Task: estimate the rev-vdW-DF2 result for ZrW4Mo5 (space group No. 123) (remark: doubtful: it includes the strain energy of another functional's geometry).
Answer: formation energy -0.02 eV/atom

Q: What does BEEF-vdW give for Ca2MnN3 (space group P-1) (remark: doubtful: it includes the strain energy of another functional's geometry)?
A: The formation energy is -0.81 eV/atom.

Q: What does r²SCAN give for La4Ti2Zn2Bi3AsO4 (space group No. 42)?
A: The formation energy is -1.89 eV/atom.

Q: What does LDA give for CsRbLi2Cd2Te4 (space group No. 21)?
A: The formation energy is -0.89 eV/atom.

Task: estimate the PBEsol result for Zn2CuAl2Te6 (space group No. 1).
Answer: formation energy -0.29 eV/atom

Task: estimate the optB88-vdW result for Mg2SeI2 (space group No. 166) (remark: doubtful: it includes the strain energy of another functional's geometry).
Answer: formation energy -1.46 eV/atom

Q: What does PET-MAD-S 1.6+D3(BJ) (machine-learned potential) give for a sheet of HfSn2S3Se3 (space group R3) (1 layer)?
A: The formation energy is -0.80 eV/atom.

Q: What does MACE-MPA-0 (machine-learned potential) give for MoReSe4 (space group No. 8) (remark: doubtful: it includes the strain energy of another functional's geometry)?
A: The formation energy is -0.43 eV/atom.

Q: What does r²SCAN give for MoNi9Al2 (space group No. 123) (remark: doubtful: it includes the strain energy of another functional's geometry)?
A: The formation energy is -0.31 eV/atom.

Q: What does r²SCAN give for KLaYMnO5 (space group Imm2)?
A: The formation energy is -2.94 eV/atom.

Task: estimate the HSE06+D3(BJ) result for HfTi2Te5Se (space group Cc) (remark: doubtful: it includes the strain energy of another functional's geometry).
Answer: formation energy -0.92 eV/atom

Q: What does SOGGA give for Sc5Al3N8 (space group No. 166) (remark: doubtful: it includes the strain energy of another functional's geometry)?
A: The formation energy is -1.73 eV/atom.

Task: estimate the PBEsol+D3(BJ) result for Rb4Al3InBi4H4 (space group P3m1) (remark: doubtful: it includes the strain energy of another functional's geometry).
Answer: formation energy -0.29 eV/atom

Q: What does LDA give for HZn2BO4 (space group No. 4) (remark: doubtful: it includes the strain energy of another functional's geometry)?
A: The formation energy is -1.94 eV/atom.
As measured, it has a formation enthalpy of -3030 kJ/mol for Zn4B2H2O8, or -1.963 eV/atom (powder, solution calorimetry in hydrochloric acid).

Task: estimate the PBEsol result for Cu2HfSe3 (space group No. 12).
Answer: formation energy -0.73 eV/atom

Task: estimate the PBEsol result for MoIr2 (space group No. 141).
Answer: formation energy -0.28 eV/atom

Q: What does PBEsol give for CaNiCu4 (space group No. 187)?
A: The formation energy is -0.12 eV/atom.

Q: What does SevenNet-l3i5 (machine-learned potential) give for V4CuNi3 (space group No. 42)?
A: The formation energy is -0.08 eV/atom.

Task: estimate the MACE-MPA-0 (machine-learned potential) result for PbS (space group No. 194).
Answer: formation energy -0.49 eV/atom
When PbS (Fm-3m) is measured, the formation enthalpy is -100 kJ/mol (298 K).

Q: What does SCAN+rVV10 give for SrMgPdGe2 (space group No. 119) (remark: doubtful: it includes the strain energy of another functional's geometry)?
A: The formation energy is -0.68 eV/atom.

Task: estimate the HSE06+D3(BJ) result for Hf4Ta4TeSe3 (space group No. 107).
Answer: formation energy -0.83 eV/atom

Task: estimate the PET-OMAD-S (machine-learned potential) result for TaNbN (space group No. 11).
Answer: formation energy -0.97 eV/atom

Task: estimate the TM result for Ba2In5Al2Ga (space group P-4m2) (remark: doubtful: it includes the strain energy of another functional's geometry).
Answer: formation energy -0.34 eV/atom

Task: estimate the HSE06 result for Zr6C4NO (space group No. 12).
Answer: formation energy -1.51 eV/atom

Q: What does PBEsol+D3(BJ) give for K2MgGeSe4 (space group I-42m) (remark: doubtful: it includes the strain energy of another functional's geometry)?
A: The formation energy is -0.95 eV/atom.

Task: estimate the PBEsol result for Ti4Cr3N7 (space group I4mm) (remark: not the ground state).
Answer: formation energy -1.32 eV/atom

Task: estimate the MACE-MPA-0 (machine-learned potential) result for Mg2IrSi2 (space group No. 127).
Answer: formation energy -0.41 eV/atom

Q: What does SCAN+rVV10 give for ZrPd2Au (space group I4/mmm) (remark: doubtful: it includes the strain energy of another functional's geometry)?
A: The formation energy is -0.85 eV/atom.

Q: What does r²SCAN give for ZrNbW2N4 (space group No. 187)?
A: The formation energy is -0.81 eV/atom.

Q: What does r²SCAN+rVV10 give for Lu8O8H5F3 (space group R3m)?
A: The formation energy is -3.13 eV/atom.

Task: estimate the MS0 result for Mo2IrCo (space group P4/mmm) (remark: doubtful: it includes the strain energy of another functional's geometry).
Answer: formation energy -0.10 eV/atom

Task: estimate the PBEsol result for Zn2NI (space group No. 62).
Answer: formation energy -0.34 eV/atom